formula & symmetry & system & functional & remark & result & measured \\
\hline
rhombohedral CsIrS₂ & R-3m, No. 166 & - & PET-MAD-S 1.6 (machine-learned potential) & without LO-TO splitting & ω$_{max}$(Γ) 330 cm^-1 & - \\
iron pyrite (FeS$_{2}$) & - & pressurized to 5 GPa & PET-MAD-S 1.6 (machine-learned potential) & - & atomic volume 13 Å³ per atom & FeS2 (Pa-3) at ambient pressure: volume 13.24 Å³/atom (diffraction) \\
tetragonal KBa$_{2}$PO & P4/mmm, No. 123 & - & BLYP+D3 & - & CBM effective mass 0.22 mₑ & - \\
hexagonal HfCu$_{2}$ & P6/mmm, No. 191 & (0001) plane strained biaxially by +2.25%, remaining dimensions unchanged & r2SCAN meta-GGA & doubtful & wavenumber of the lowest-lying optical phonon at the Brillouin zone centre (negative if imaginary) 115.4 cm^-1 & - \\
rhombohedral CaMgSn$_{2}$O$_{6}$ & R3, No. 146 & - & MACE-MPA-0 (machine-learned potential) & - & polycrystalline shear wave velocity 3.477 km/s; elastic Debye temperature θ$_{D}$ 495.3 K & - \\
rhombohedral LiIn$_{2}$NbO$_{6}$ & R3, No. 146 & - & r2SCAN meta-GGA & - & harmonic mean of the directional hole effective masses 2.173 mₑ & - \\
monoclinic Cs$_{2}$CaCd$_{2}$Se$_{4}$ & C2/m, No. 12 & -3% (010) biaxial strain & DD-r²SCANH & - & theoretical energy gap 3.1 eV & - \\
tetragonal GeSi$_{4}$C$_{5}$ & I-4m2, No. 119 & - & mBJ & - & harmonic mean of the directional hole effective masses 0.514 mₑ & - \\
tetragonal Na$_{2}$BeGeSe$_{4}$ & I-4, No. 82 & - & HLE17 & - & CBM effective mass 2.33 mₑ & - \\
monoclinic Pb₆SeSTe₄ & C2/m, No. 12 & - & HISS & - & theoretical energy gap 1.1 eV & - \\
rhombohedral SrAg$_{4}$Sb$_{2}$ & R-3m, No. 166 & uniaxial [11-20] strain of +3%, laterally clamped & r2SCAN meta-GGA & - & theoretical energy gap 0.0 eV & - \\
orthorhombic GaAlB$_{2}$As$_{4}$ & Amm2, No. 38 & - & SevenNet-l3i5 (machine-learned potential) & - & wavenumber of the lowest-lying optical phonon at the Brillouin zone centre (negative if imaginary) 78.61 cm^-1 & - \\
rhombohedral ScAl$_{4}$AgSe$_{8}$ & R3m, No. 160 & - & r2SCAN meta-GGA & - & E$_{f}$ -1.0 eV atom⁻¹ & - \\
monoclinic NaInSTe & Cc, No. 9 & - & DFT (PBEsol) & - & elastic Debye temperature θ$_{D}$ 135.6 K & - \\
rhombohedral BaRh$_{2}$Sb & R-3m, No. 166 & - & DFT (PBEsol) & doubtful & c-axis resistivity–mean free path product 59.19 10⁻¹⁶ Ω m² & - \\
monoclinic BAl$_{4}$Sb$_{5}$ & Cm, No. 8 & - & HSE06 hybrid DFT & - & atomic volume 27 Å³ per atom & - \\
trigonal NiGa$_{2}$O$_{4}$ & P-3m1, No. 164 & - & vdW-DF2 & - & density of states within about 0.2 eV of the Fermi energy 0.159 states/eV per atom; degree of spin polarisation around E$_{F}$ 83.39 %; largest local magnetic moment (spin contribution) 1.543 Bohr magnetons & - \\
CNH6F & R3m & - & vdW-DF3-opt1 & - & atomic volume 8 Å³ per atom & - \\
NaYBi2O6 & R3 & - & DFT (PBEsol) & without LO-TO splitting & ω$_{max}$(Γ) 521 cm^-1 & - \\
orthorhombic TaTiW & Imma, No. 74 & - & PET-OMat-S (machine-learned potential) & - & E$_{f}$ 0.0 eV atom⁻¹ & - \\
orthorhombic Y$_{4}$AsSb$_{3}$ & Cmmm, No. 65 & - & PET-MAD-S 1.6 (machine-learned potential) & - & atomic volume 28 Å³ per atom & - \\
orthorhombic Ti$_{2}$NbNi & Cmmm, No. 65 & - & HSE06 hybrid DFT & - & density of states within about 0.4 eV of the Fermi energy 0.817 states/eV per atom & - \\
rhombohedral Ag$_{2}$PbSnCl$_{6}$ & R3, No. 146 & - & AK13 & - & theoretical energy gap 3.8 eV & - \\
monoclinic TiAl & Cm, No. 8 & - & HSE06 hybrid DFT & - & theoretical energy gap 0.0 eV & TiAl (phase not stated): band gap 0 eV (metallic, no gap) \\